First-principles data

B3LYP predicts that triclinic Li2BiAsF12 (P-1) (+1.6% biaxial strain in the (001) plane, other dimensions held) has a calculated minimum direct energy gap of 4.959 eV. HSE06@PBE gives wurtzite zinc sulphide (P63mc) (+1.5% biaxial strain in the (10-10) plane) a calculated minimum direct energy gap of 3.260 eV. Experiment gives unstrained ZnS (2H, P63mc) a band gap of 3.91 eV (2 K, gap at Gamma). PBE gives monoclinic InGaO3 a calculated minimum direct energy gap of 1.277 eV. In the lab, InGaO3 (C2/m) shows a band gap of 3.3 eV (β-Ga2O3 type, approximate). LDA gives h-boron nitride (P63/mmc) (+1% uniaxial strain along [11-20]) a calculated minimum direct energy gap of 3.387 eV. As measured, BN (hexagonal layered, P63/mmc) has a smallest direct gap of 6.36 eV (film, 300 K, photocurrent excitation spectroscopy). HSE06@PBE predicts that orthorhombic Na2Si2Se5 (Cmcm) has a calculated minimum direct energy gap of 3.582 eV. HSE06@PBE predicts that marcasite-type ruthenium ditelluride (Pnnm) (+3.6% uniaxial strain along [100], other dimensions held) has a calculated minimum direct energy gap of 1.499 eV. PBEsol gives a 2D form of cadmium zinc chloride Cd2ZnCl6 (on the lattice of Mg2ZnCl6) a calculated minimum direct energy gap of 3.977 eV. HSE06@PBE predicts that rhombohedral ordered ZnSn0.5Ge0.5O3 (R3) (-0.8% biaxial strain in the (10-10) plane) has a calculated minimum direct energy gap of 3.338 eV.